DFT results

[PBEsol] Ni4ZrHf2As4 in I-42m (remark: without LO-TO splitting): ω_max(Γ) = 273 1/cm
[PBEsol] SrB2S4 in Cccm (remark: without LO-TO splitting): ω_max(Γ) = 795 1/cm
[SevenNet-l3i5 (machine-learned potential)] In4Ga3N6Sb in R3m (remark: without LO-TO splitting): ω_max(Γ) = 605 1/cm
[PET-OMat-S (machine-learned potential)] PdRuP in F-43m (remark: without LO-TO splitting): ω_max(Γ) = 312 1/cm
[PET-MAD-S 1.6 (machine-learned potential)] AuTa5 in C2/m (remark: without LO-TO splitting): ω_max(Γ) = 177 1/cm
[PBEsol] RbAlS2 in Immm (remark: without LO-TO splitting): ω_max(Γ) = 529 1/cm
[PBEsol] Rh3Ru5 in Im-3m (remark: without LO-TO splitting): ω_max(Γ) = 226 1/cm
[PET-OMAD-S (machine-learned potential)] Ga2Al5N4Bi3 in R3m (remark: without LO-TO splitting): ω_max(Γ) = 730 1/cm
[rVV10] carbon disulfide (CS2) in P4_2/mnm, at 1 GPa (remark: without LO-TO splitting): ω_max(Γ) = 1478 1/cm [observed: CS2 (Cmce) at ambient pressure: highest zone-centre phonon 1530 cm⁻¹ (ATR infrared)]
[MACE-MPA-0 (machine-learned potential)] NaP3O8 in C2/m (remark: without LO-TO splitting): ω_max(Γ) = 1236 1/cm
[PET-OMat-S (machine-learned potential)] ZnCuAgY in F-43m (remark: without LO-TO splitting): ω_max(Γ) = 180 1/cm
[PBEsol] BiGaKH in P3m1 (remark: without LO-TO splitting): ω_max(Γ) = 1518 1/cm
[PBEsol] BaAgCuSb2 in P4/nmm (remark: without LO-TO splitting): ω_max(Γ) = 179 1/cm
[MACE-MPA-0 (machine-learned potential)] AgCu4Ir in P3m1 (remark: without LO-TO splitting): ω_max(Γ) = 226 1/cm
[MACE-MPA-0 (machine-learned potential)] PbMn2 in P-62m (remark: without LO-TO splitting): ω_max(Γ) = 183 1/cm
[SevenNet-0 (machine-learned potential)] IrKO2 in P-3m1 (remark: without LO-TO splitting): ω_max(Γ) = 460 1/cm